HSE06 predicts that a FeAsTe(010) slab (#14) (9.1 Å thick layer) has an E_vac − E_VBM of 5.51 eV. SOGGA gives a Ga2Sc6N(111) slab (#225) (15.0 Å thick layer) an E_vac − E_F of 3.77 eV. PBEsol+SOC predicts that a neutral Sc monovacancy (site 2 of 2) in Al2Sc3YN6 (#10) (24-atom supercell) (remark: doubtful) has a total magnetization of the cell of 0.356 μB and a maximum spin magnetic moment on a single atom of 0.035 μB. LDA predicts that an AuCu3-type Sn3Y(111) slab (5.4 Å thick layer) (remark: doubtful: it includes the strain energy of another functional's geometry) has a surface energy γ of 0.76 J/m². SCAN predicts that a nanosheet of TaVCSe2 has an electronic DOS in a window of about ±0.4 eV centered on the Fermi energy of 0.264 states/eV per atom. PET-MAD-S 1.6 (machine-learned potential) gives GaAl3S2Se4 (#1) a B_0 of 33 GPa. rev-vdW-DF2 gives a nanosheet of 1T-TaS2 (#164) (1-layer) an E_vac − E_F of 5.25 eV. Experiment gives TaS2 (P-3m1) a work function of 5.2 eV. optB88-vdW gives Nb substituting for Ga in delafossite CuGaO2 (R-3m) (25% Nb) (remark: doubtful: the moment doesn't fit the electron count, so bands are partly filled on this k-mesh) a calculated largest energy gap near the Fermi level of 0.956 eV and a calculated energy separation between the highest filled and lowest empty states of 0.000 eV. As measured, undoped CuGaO2 (R-3m) has a band gap of 2.55 eV (powder, optical absorption). PBEsol gives the (11-20) surface of Pb3Sn2Se2Te3 (R3m) (4.4 Å film) a surface energy γ of 0.26 J/m². optB88-vdW predicts that Zr2Y3CaN6 (#12) has a calculated bandgap energy of 0.00 eV. PBEsol predicts that a neutral native Ge interstitial in Sn4Ge5Si7 (#8) (32-atom supercell) has an electronic DOS in a window of about ±0.4 eV centered on the Fermi energy of 0.244 states/eV per atom. vdW-DF2 gives a Cu-for-Ga substitution (site 2 of 2) in Ga4CaO7 (#15) (site fraction 1/8) a total magnetization of the cell of 2 μB and a maximum spin magnetic moment on a single atom of 0.875 μB. PBEsol gives a Cd-for-Cu substitution in CuAgScY (#99) (site fraction 1/8) an electronic DOS in a window of about ±0.4 eV centered on the Fermi energy of 0.867 states/eV per atom. WC gives a SnCd2S2Se(11-20) slab (#156) (9.9 Å thick layer) an E_vac − E_VBM of 4.68 eV. MS-PBEl predicts that a Ru2SrGeAs(100) slab (#107) (6.3 Å thick layer) has a calculated bandgap energy of 0.00 eV. HSE06 predicts that an Al-for-Ge substitution in Rh5Sr2Ge4 (#69) (site fraction 1/12) has an electronic DOS in a window of about ±0.4 eV centered on the Fermi energy of 0.285 states/eV per atom.